Calculated properties

We ran r2SCAN meta-GGA on HfWN2 (C2/m) and found that its density of states within about 0.4 eV of the Fermi level is 0.303 states/eV per atom.
In experiments on GeFe2O4 (Fd-3m) at ambient pressure, the ordered moment is 4.05 μB (for Fe, 1.8 K, neutron powder diffraction). When spinel GeFe2O4 (at 3 GPa) is calculated with DFT (PBEsol), the density of states within about 0.4 eV of the Fermi level is 0.462 states/eV per atom, the spin polarisation near the Fermi level is -98.18 % and the largest spin moment on one atom is 3.696 μB.